Simulation summary

Zn2SiO4-II
functional: MACE-MPA-0 (machine-learned potential)
average volume per atom: 11.9 Å³ per atom
expt.: Zn2SiO4 (R-3): volume 12.52 Å³/atom (diffraction)